DFT results

With HISS, we obtain for TlIn7(AsF6)8 (space group R-3, no. 148) a band gap calculated with HISS of 5.15 eV.
With HISS, we obtain for ZnInAsSe (space group R3m) a band gap calculated with HISS of 1.36 eV and an offset of the lowest direct gap above the band gap calculated with HISS of 0.00 eV.
Calculations on CuZn2InSe4 (space group I-42m, no. 121) with HISS yield a band gap calculated with HISS of 1.91 eV and an offset of the lowest direct gap above the band gap calculated with HISS of 0.00 eV.
Calculations on CuHg2GaTe4 (space group I-42m, no. 121) with HISS yield a band gap calculated with HISS of 0.90 eV and an offset of the lowest direct gap above the band gap calculated with HISS of 0.00 eV.
With HISS, we obtain for Cu2CdSiSeS3 (space group Cm, no. 8) a band gap calculated with HISS of 2.62 eV and an offset of the lowest direct gap above the band gap calculated with HISS of 0.00 eV.
With HISS, we obtain for Ag2MgGeO4 (space group I-4, no. 82) a band gap calculated with HISS of 2.84 eV and an offset of the lowest direct gap above the band gap calculated with HISS of 0.22 eV.
With HISS, we obtain for ScInTe3 (space group Cmc21, no. 36) a band gap calculated with HISS of 1.45 eV and an offset of the lowest direct gap above the band gap calculated with HISS of 0.11 eV.
With HISS, we obtain for Cu2Al2SeS3 (space group C2) a band gap calculated with HISS of 3.41 eV and an offset of the lowest direct gap above the band gap calculated with HISS of 0.00 eV.
With HISS, we obtain for MgCdSe2 (space group Pna21) a band gap calculated with HISS of 3.06 eV and an offset of the lowest direct gap above the band gap calculated with HISS of 0.00 eV.
With HISS, we obtain for Sr11SnV24O72 (space group Pm, no. 6) a band gap calculated with HISS of 3.13 eV.
Calculations on AgCd2GaS4 (space group Pmn21) with HISS yield a band gap calculated with HISS of 2.72 eV and an offset of the lowest direct gap above the band gap calculated with HISS of 0.00 eV. In experiments on it, the band gap is 2.15 eV (300 K).
Calculations on Cu2CdGeSeS3 (space group Cm, no. 8) with HISS yield a band gap calculated with HISS of 1.90 eV and an offset of the lowest direct gap above the band gap calculated with HISS of 0.00 eV.
Calculations on In8Sb(AsF6)7F6 (space group R-3, no. 148) with HISS yield a band gap calculated with HISS of 4.77 eV.
Calculations on Sr2TeS (space group R-3m, no. 166) with HISS yield a band gap calculated with HISS of 2.70 eV and an offset of the lowest direct gap above the band gap calculated with HISS of 0.71 eV.
With HISS, we obtain for strontium metavanadate (space group Pnma, no. 62) a band gap calculated with HISS of 5.04 eV and an offset of the lowest direct gap above the band gap calculated with HISS of 0.03 eV.
Calculations on ilmenite-type silver antimonate with HISS yield a band gap calculated with HISS of 2.69 eV and an offset of the lowest direct gap above the band gap calculated with HISS of 0.04 eV. Experimentally, it has an optical gap of 2.5 eV (at room temperature, by spectroscopic ellipsometry, on a pressed pellet).
With HISS, we obtain for Na2BeSiO4 (space group P21/c, no. 14) a band gap calculated with HISS of 7.57 eV and an offset of the lowest direct gap above the band gap calculated with HISS of 0.13 eV.
Calculations on SrSnO3 (space group R-3) with HISS yield a band gap calculated with HISS of 5.43 eV and an offset of the lowest direct gap above the band gap calculated with HISS of 0.33 eV. As measured, SrSnO3 (orthorhombic perovskite, Pnma) has a band gap of 4.27 eV (indirect).
With HISS, we obtain for CsCdAuS2 (space group Cmme, no. 67) a band gap calculated with HISS of 3.47 eV and an offset of the lowest direct gap above the band gap calculated with HISS of 0.28 eV. Experimentally, CsCdAuS2 (phase not stated) has a band gap of 3.0 eV.
Calculations on Bi(NS2)8(AsF6)7F6 (space group C2/m, no. 12) with HISS yield a band gap calculated with HISS of 3.08 eV.
With HISS, we obtain for wurtsalt ZnZrN2 a band gap calculated with HISS of 3.77 eV and an offset of the lowest direct gap above the band gap calculated with HISS of 0.81 eV.